Computed values

Calculations on trigonal CeAgZnAs2 (No. 156) with r²SCAN yield a largest atomic spin magnetic moment of 0.955 μB.

With HSEsol, we obtain for HfZr3O8 (I-42m) a theoretical largest gap near EF of 5.764 eV and a theoretical gap between the highest occupied and lowest unoccupied levels of 5.764 eV.

Calculations on a sheet of TiCrBr2Cl4 with GGA-PBEsol yield a largest atomic spin magnetic moment of 2.815 μB.

Calculations on a sheet of monoclinic WMoTe4 (No. 8) (2 layers) with PBE+D3(BJ) (remark: doubtful) yield an electron affinity of 3.68 eV.

With SevenNet-l3i5 (machine-learned potential), we obtain for cubic BaSrLiReO6 (No. 216) (remark: doubtful: the cell and its end members may not have kept one structure) an excess enthalpy over a mechanical mixture of Fm-3m Ba2LiReO6 and Fm-3m Sr2LiReO6 of 9.021 meV/atom.

Calculations on theta-Al2O3 (No. 12) with GGA-PBEsol yield a theoretical largest gap near EF of 4.543 eV and a theoretical gap between the highest occupied and lowest unoccupied levels of 4.543 eV. Experiment gives it a band gap of 7.4 eV (θ).

With GGA-PBE, we obtain for a (100)-oriented orthorhombic Al5PAs4 surface (No. 44) (8.0 Å film) an electron affinity of 4.18 eV.

With GGA-PBE, we obtain for an In-on-Zn substitution (InZn) (site 1 of 5) in monoclinic Zn5Se2Te3 (No. 8) (1 in 15) a cell length a of 7.424 Å, a lattice constant b of 4.285 Å, a cell length c of 17.59 Å, an average of the 4 shortest interatomic distances from the doping site of 2.867 Å and a per-atom volume change ΔV/V0 of 2.758 %.

With r²SCAN, we obtain for monoclinic Ge (No. 12) a calculated density of 5.073 g/cm^3, a mean NN distance of 2.440 Å, a cell length a of 14.42 Å, a lattice constant b of 4.021 Å, a cell length c of 6.605 Å and an interaxial angle β in the conventional cell of 96.81 degrees. As measured, Ge (diamond, Fd-3m) has a density of 5.35 g/cm³ (293 K).

With GGA-PBE, we obtain for a (110)-oriented fcc Ir surface (No. 225) (4.1 Å film) a work function of 4.82 eV. As measured, the (110) surface of Ir (Fm-3m) has a work function of 5.42 eV (fcc, single crystal, (110) face, field emission retarding potential).

Calculations on rhombohedral Bi2FeRuO6 (No. 146) with GGA-PBEsol yield a volume of 12.1 Å³ per atom.

Calculations on a (0001)-oriented hexagonal close-packed Zn surface (4.9 Å film) with GGA-PBE yield a work function of 4.34 eV. Measurements on it find a work function of 4.4 eV (single crystal, (0001) face, photoemission).

Calculations on YNi2Si2 (I4/mmm) with MACE-MPA-0 (machine-learned potential) yield a heat of formation of -0.86 eV/atom.

With r2SCAN+D4, we obtain for Li4AgCuSb2 (R3m) a conduction-band effective mass of 0.38 mₑ.

Calculations on a (110)-oriented zinc-blende ZnO surface (9.7 Å film) with r²SCAN yield a theoretical bandgap of 1.53 eV. When bulk ZnO (zinc blende, F-43m) is measured, the band gap is 3.27 eV.

With GGA-PBEsol, we obtain for Co2NiCl5Br (Cm) (remark: doubtful: it includes the strain energy of another functional's geometry) an excess enthalpy over a mechanical mixture of Cm Ni3Cl5Br and Cm Co3Cl5Br of 0.329 meV/atom.